Calculated properties

According to PET-OMAD-S (machine-learned potential), rhombohedral AsGa2In3Sb4 (space group No. 160) (under uniaxial strain of -1.5% in the [0001] direction) has a volume of 30.6 A^3/atom.
At the PET-OMat-S (machine-learned potential) level, cubic KSbZn (space group No. 216) shows a volume of 29.0 A^3/atom. Experimentally, KSbZn (P63/mmc) has a volume of 31.24 Å³/atom (diffraction).
According to rVV10, trigonal S2Se4W3 (space group No. 156) has a volume of 20.4 A^3/atom.
According to r2SCAN meta-GGA, tetragonal Ge2Hf2SSe (space group No. 99) has a volume of 18.1 A^3/atom.